Crystal  Symmetry  System  Method  Atomic volume [A^3/atom]  experimental value
B3 N1 Ta5  #63  -  r²SCAN  11.9  -
Ba3GeSe  R3c  -  r²SCAN+rVV10  43.8  -
Ge1 Se2  #43  -  r²SCAN+rVV10  29.2  -
La2MgZn2 intermetallic  #127  ISPIN = 1  r²SCAN  27.0  -
sodium lithium molybdenum oxide NaLi3MoO5  #2  -  r²SCAN  9.7  -
BeThO3  R-3c  -  r²SCAN  13.6  -
Ge2 O6 V1  #136  -  r²SCAN+U  9.5  -
lanthanum aluminum germanide LaAlGe  #109  -  GGA-PBEsol  22.8  volume 23.23 Å³/atom (diffraction)